Computed values

DFT-PBEsol gives CsKRb2Ag4Te4 in I4mm a B0 of 22 GPa. DFT-r2SCAN predicts that Li3SbO4 (lithium orthoantimonate) in P-43n has an electron effective mass of 0.52 m_0. vdW-DF3-opt2 gives Ir2CdAl in P4/mmm a heat of formation of -0.38 eV/atom. DFT (LDA) predicts that CaHgBr2 in R-3m has a B0 of 16 GPa. DFT-r2SCAN predicts that B2Al3As5 in I-4m2 has a calculated minimum direct band gap of 0.845 eV. DFT-r2SCAN predicts that TiNbMoSi in P4mm (same cell size and shape as TiNbMoGa) has a near-Fermi-level density of states (DOS, window half-width ≈ 0.2 eV) of 0.691 states/eV per atom, an average band velocity magnitude at EF of 3.323 10⁵ m/s, a Drude ħω_p (rms average over x, y and z) of 3.941 eV, an unscreened plasma energy in the basal plane of 4.112 eV, a Drude ħω_p (c-axis component) of 3.575 eV and a directionally averaged resistivity–mean free path product of 12.08 10⁻¹⁶ Ω m². AM05 gives Cs2AlCl5 in I4mm a volume of 35.7 Å^3/atom. DFT-HSE06 gives NbCo3Al2 in P4/mmm (10 GPa) a calculated electronic band gap of 0.00 eV. DFT-r2SCAN gives Sc2YAl2N5 in R-3m (remark: doubtful: the k-mesh, or the interpolation on it, may be too coarse) an average lattice thermal conductivity at 300 K of 8.219 W/(m K), a phonon thermal conductivity along the c-axis at 300 K of 6.636 W/(m K) and an average κL at 300 K (isotopically pure) of 8.221 W/(m K). WC predicts that NaCuGa2O4 in P-6m2 has a volume of 11.8 Å^3/atom. PET-OMAD-S+D3(BJ) (machine-learned potential) gives MgGaAlS3Te in P1 a B0 of 41 GPa. DFT-PBEsol gives Na2HgSnSSe3 in Cm a heat of formation of -0.60 eV/atom. DFT-PBEsol predicts that CaCu2Sn2 in C2/m (-1.5% axial strain along [001] at fixed cross-section) has a lowest ω_opt(Γ) (< 0 if imaginary) of 97.23 cm-1. DFT-r2SCAN predicts that Cu2MgSiTe4 in I-4 has a volume of 27.8 Å^3/atom. DFT (LDA) gives SrPtSeO6 in P312 (same cell size and shape as SrPtWO6) a ⟨ε∞⟩ of 5.118, a n_avg (long-wavelength limit, mean over directions) of 2.262 and a linear birefringence (e-ray index minus o-ray index) of -0.639. DFT-PBEsol gives Mo2SiP in Pmn2_1 a heat of formation of -0.51 eV/atom. vdW-DF-cx gives ZnZr in P4/nmm a near-Fermi-level density of states (DOS, window half-width ≈ 0.2 eV) of 0.720 states/eV per atom and an average band velocity magnitude at EF of 3.686 10⁵ m/s. DFT-PBEsol predicts that Rb2BaCd2O4 in C2/m has a calculated minimum direct band gap of 1.488 eV. DFT-r2SCAN gives Sr4Ir2Pt2C3N in Fmmm a heat of formation of -0.45 eV/atom. DFT-PBEsol gives Ta4WRu in P4/mmm a ρλ figure of merit for basal-plane transport of 9.246 10⁻¹⁶ Ω m², an out-of-plane (c-axis) ρλ product of 17.27 10⁻¹⁶ Ω m², a VRH Poisson's ratio of 0.343, an isotropic aggregate VP of 4.650 km s⁻¹, a polycrystalline transverse sound velocity of 2.271 km s⁻¹ and an elastic Debye temperature θD of 298.3 K. r2SCAN+SOC predicts that AlBNP in Pmm2 has a near-Fermi-level density of states (DOS, window half-width ≈ 0.2 eV) of 0.150 states/eV per atom and an average band velocity magnitude at EF of 8.993 10⁵ m/s. WC gives LaAuSi in P6_3/mmc a heat of formation of -0.85 eV/atom. DFT-PBEsol gives YMn2Cd in R3m (remark: doubtful) a D_calc of 6.905 g/cc, a mean NN distance of 2.573 Å, a lattice parameter along the a axis of 4.011 Å, a c of 16.11 Å and a ⟨d⟩ from the Cd site to its 6 NNs of 2.704 Å. DFT-r2SCAN gives AgMnInTe3 in P1 (+3% (100) biaxial strain) a lattice parameter along the a axis of 4.454 Å, a b of 6.638 Å, a c of 8.093 Å, a D_calc of 5.385 g/cc, a mean NN distance of 2.767 Å and a shortest Ag–neighbor distance in the first coordination shell of 2.806 Å. DFT-PBEsol predicts that CsRb2RhF6 in R-3 has a ⟨ε∞⟩ of 2.428, a n_avg (long-wavelength limit, mean over directions) of 1.558 and a linear birefringence (e-ray index minus o-ray index) of 0.006. evGW@r2SCAN predicts that GaAl2Sb3 in I-4m2 (at 0.5 GPa) (remark: doubtful: the pseudopotential, basis or grid may have caused an error) has a calculated electronic band gap of 1.56 eV. DFT-PBEsol gives NbW2VC4 in Cmm2 a lowest ω_opt(Γ) (< 0 if imaginary) of 175.4 cm-1, an e-ph coupling constant of 0.628 and an electronic mean free path at T = 300 K of 3.014 nm. In the lab, OsO4 (C2) at ambient pressure shows a volume of 16.43 Å³/atom (diffraction). r2SCAN+rVV10 predicts that OsO4 (osmium tetroxide) in I-42m (6 GPa) has a volume of 12.5 Å^3/atom. DFT-HSE06 gives YSc2GaN4 in Pmm2 (same cell size and shape as YIn2GaN4) (remark: without LO-TO splitting) a maximum zone-center phonon frequency (no LO-TO splitting) of 620 cm-1. PET-OMAD-S (machine-learned potential) gives SrRh2P2 in I4/mmm (remark: without LO-TO splitting) a maximum zone-center phonon frequency (no LO-TO splitting) of 364 cm-1. DFT-PBEsol gives Sr4ZnMg in P4/mmm a heat of formation of -0.07 eV/atom. PET-MAD-S 1.6 (machine-learned potential) predicts that Cs2Li3At5 in C2/m (+1.2% (100) biaxial strain) (remark: doubtful: it relaxed to a cell whose proportions differ from the given one's by over 8%) has a volume of 45.0 Å^3/atom.